Zn2(C2H8N2)(HPO3)2 (P21/c): theory against experiment

### Volume
| source | value | notes |
|---|---|---|
| measured | 10.58 Å³/atom | 293 K, diffraction |
| measured | 10.21 Å³/atom | 298 K, diffraction |
| r²SCAN+rVV10 | 9.89 Å³/atom | calculated |
| r²SCAN | 10.22 Å³/atom | calculated |